DFT results

Q: What does r2SCAN give for BiAgCa₂S₄ [P2/m, monoclinic]?
A: The atomic volume is 23.0 Å³ per atom.

Q: What does PET-OMat-S (machine-learned potential) give for Y₂C₃ [I-43d, cubic] (uniaxial strain ε = -3% along [110])?
A: The atomic volume is 13.9 Å³ per atom.

Q: What does r2SCAN give for MnB2GeO6 [R-3] (spins alternating (10-10) planes)?
A: The atomic volume is 9.2 Å³ per atom.

Q: What does MACE-MPA-0 (machine-learned potential) give for WCr4Mo2 [R-3m]?
A: The atomic volume is 13.6 Å³ per atom.

Task: estimate the GFN1-xTB (tight binding) result for HgPb3Se2Te2 [Cmmm] (+2.4% biaxial strain in the (010) plane).
Answer: atomic volume 28.8 Å³ per atom

Q: What does PBEsol give for La2Ir3GeSi4 [P-4m2] (at 1.5 GPa)?
A: The atomic volume is 17.6 Å³ per atom.

Q: What does CHGNet 0.3.0 (machine-learned potential) give for C14 TiCr2 [P63/mmc]?
A: The atomic volume is 13.5 Å³ per atom.
In the lab, it shows a volume of 14.05 Å³/atom (diffraction).

Q: What does r2SCAN give for CrBaO₄ [I4₁/a, tetragonal] (at a pressure of 5 GPa)?
A: The atomic volume is 14.8 Å³ per atom.
In the lab, CrBaO4 (Pnma) at ambient pressure shows a volume of 15.38 Å³/atom (diffraction).

Task: estimate the SevenNet-l3i5 (machine-learned potential) result for Sr6ZnAl [Cmmm].
Answer: atomic volume 43.3 Å³ per atom

Q: What does HISS give for CuZn₂La₂ [C2/m, monoclinic]?
A: The atomic volume is 24.0 Å³ per atom.

Task: estimate the PBEsol result for Pd₂Pt₂Co [I4/mmm, tetragonal] (at a pressure of 15 GPa).
Answer: atomic volume 13.2 Å³ per atom

Q: What does PET-OMAD-S (machine-learned potential) give for Ga₂Al₂BP₅ [R3m, rhombohedral] (R3m configuration, 29% heteroatomic pairs)?
A: The atomic volume is 18.5 Å³ per atom.

Q: What does PBEsol give for RbSbV₂O₆ [I-42m, tetragonal] (remark: doubtful)?
A: The atomic volume is 11.1 Å³ per atom.

Q: What does MACE-MPA-0+D3(BJ) (machine-learned potential) give for ZrBaO₃ [I4/mcm, tetragonal]?
A: The atomic volume is 15.2 Å³ per atom.
When ZrBaO3 (Pm-3m) is measured, the volume is 14.73 Å³/atom (diffraction).

Q: What does HSE06+D3 give for CTe₂ [Pbcn, orthorhombic] (ε_biax = -2.4% in the (001) plane)?
A: The atomic volume is 37.5 Å³ per atom.

Task: estimate the revTPSS result for PtRu₂W [Amm2, orthorhombic] (ε_biax = -3% in the (001) plane).
Answer: atomic volume 13.8 Å³ per atom

Task: estimate the PBEsol result for In₂Zn₅S₈ [I-4m2, tetragonal].
Answer: atomic volume 21.1 Å³ per atom

Q: What does r2SCAN give for MgSr₂Te₃ [P-3m1, trigonal] (P-3m1 configuration, 17% heteroatomic pairs)?
A: The atomic volume is 33.7 Å³ per atom.

Q: What does r2SCAN give for Sc2YAlN4 [Cmm2]?
A: The atomic volume is 11.8 Å³ per atom.

Task: estimate the PBEsol result for Cu₅Ni [Cmmm, orthorhombic].
Answer: atomic volume 11.1 Å³ per atom

Q: What does PET-MAD-S 1.6 (machine-learned potential) give for MgHg2Be2Te5 [R3m] (at 4 GPa)?
A: The atomic volume is 27.5 Å³ per atom.

Q: What does r2SCAN give for Cu₃AlPt₂TaTi [Pmm2, orthorhombic] (ε_biax = -1% in the (001) plane)?
A: The atomic volume is 14.2 Å³ per atom.

Task: estimate the r2SCAN result for Sr₂GeO₄ [I4/mmm, tetragonal].
Answer: atomic volume 13.0 Å³ per atom

Task: estimate the r2SCAN result for L11 CuPt (uniaxial strain ε = -0.5% along [11-20]).
Answer: atomic volume 13.6 Å³ per atom